DFT results

Crystal  Space group  System  Method  Result  expt.
AlCa2Cu3Ge4  C222, No. 21  -  r2SCAN  atomic volume 17.8 Å3/atom  -
CN4Si2  Aea2, No. 41  -  DD-r2SCANH  smallest vertical gap relative to the band gap Eg, both from DD-r2SCANH 0.06 eV  -
Ge3Mg2O8  C2/m, No. 12  -  r2SCAN+rVV10  B0 165 GPa  -
Mo5Ge3  I4/mcm  -  PBEsol  atomic volume 14.8 Å3/atom  -
Mn6FeCo  P4/mmm  -  r2SCAN  site magnetic moment (max.) 3.58 μ_B; magnetization 1.01 T; modulus of the electron spin polarization P(EF) 31 %; ferromagnetic stabilization energy relative to the lowest competing magnetic order -183 meV per magnetic atom  -
OZnZr3  Cmcm, No. 63  -  r2SCAN  electrical resistivity due to phonon scattering at room temperature in the direction of highest conductivity, calculated with r²SCAN 28.10 μΩ·cm  -
N2NbZr  R-3m, No. 166  -  r2SCAN  formation energy per atom -1.54 eV/atom  -
OSc3V  P4/mmm, No. 123  -  r2SCAN  density ρ 3.81 g/cm³; E_compound − E_competing phases 66 meV atom⁻¹; cohesive energy Ec 5.14 eV/atom; density of states at the Fermi level 0.50 per eV per atom  -
Cs2Cu2ZrS4  C222  -  r2SCAN+rVV10  B0 36 GPa  -
Rb2AuI4  Cmmm  -  r2SCAN  formation energy per atom -1.00 eV/atom  -
FeGaMn  Pnma, No. 62  -  r2SCAN+DMFT at 600 K with a fixed double counting, paramagnetic, with an assumed rate for phonons  ρ(T = 600 K) calculated within DMFT 176 μΩ·cm; paramagnetic-state thermoelectric power at 600 K from dynamical mean-field theory -2 uV/K  -
Tm3GeC  Cmcm  -  r2SCAN  formation energy per atom -0.75 eV/atom  -
Al4C5Ta2  R-3m, No. 166  -  r2SCAN  energy width ΔE of the transparent range above the lowest plasmon resonance 0.00 eV; width of the energy window where the principal components of Re ε differ in sign 0.95 eV; metric chroma (C*) 9; L* value 63; a* 0.00; yellowness (b*) -8.6  -
AlB2-type B2Y  -  -  r2SCAN  B0 167 GPa  -
Mn3Ga2O8  C2/m  -  r2SCAN+U  B0 174 GPa  -
Ag2CdGeTe4  I-4, No. 82  -  r2SCAN  lattice contribution to the thermal conductivity along a at room temperature (Boltzmann transport, r2SCAN functional) 1.09 W m⁻¹ K⁻¹; κph(300 K) parallel to b from the Peierls–Boltzmann equation at the r²SCAN level 1.09 W m⁻¹ K⁻¹; lattice contribution to the c-axis thermal conductivity at room temperature from Boltzmann transport theory at the r2SCAN level 1.07 W m⁻¹ K⁻¹; Λ at κ_cum/κL = 0.5 (r2SCAN phonon BTE, 300 K) 57.7 nm; average lattice thermal conductivity κL at room temperature without isotope scattering (Boltzmann transport equation, r2SCAN) 1.09 W m⁻¹ K⁻¹; 4-phonon to total scattering rate ratio for heat-carrying modes (phonon BTE, r2SCAN, 300 K) 28.9 %  -
sulvanite Cu3NbSe4  P-43m  -  an optimally tuned hybrid with spin-orbit coupling  calculated energy gap 2.45 eV  band gap = 2.14 eV (powder, optical absorption)
AgCuHgSnTe4  I-4, No. 82  temperature: 300  HSE06  largest principal value of the lattice thermal conductivity tensor at room temperature (HSE06, phonon BTE) 1.79 W m⁻¹ K⁻¹; isotopically pure mean κL at room temperature (HSE06, BTE) 1.73 W m⁻¹ K⁻¹; four-phonon scattering rate normalized to the total rate for heat-carrying phonons at room temperature (BTE at the HSE06 level) 21.0 %; phonon mean-free-path at a normalised accumulated thermal conductivity of 0.5 at room temperature (Peierls–Boltzmann equation, HSE06) 154.8 nm; lattice thermal conductivity along the a axis at room temperature from the Boltzmann transport equation with HSE06 1.79 W m⁻¹ K⁻¹; κph,b (300 K, HSE06 BTE) 1.79 W m⁻¹ K⁻¹  -
Er4Sb3Te  Pmmm, No. 47  -  r2SCAN+D4  density ρ 8.48 g/cm³; E_compound − E_competing phases 2 meV atom⁻¹; density of states at the Fermi level 0.23 per eV per atom  -
Ra3OsO7  P4/mbm  -  r2SCAN  net spin moment 0.00 Bohr magnetons per atom  -
KCu4Sb2  R-3m  -  r2SCAN  formation energy per atom -0.17 eV/atom  -
AsBiTe3  R3m, No. 160  -  optB86b-vdW  formation energy per atom -0.10 eV/atom  -
Bi5Se8  F-43m  -  r2SCAN+rVV10  atomic volume 33.0 Å3/atom  -
PbPr2Se4  I-42d, No. 122  -  r2SCAN  electronic part of the relative permittivity (εel) 10.21  -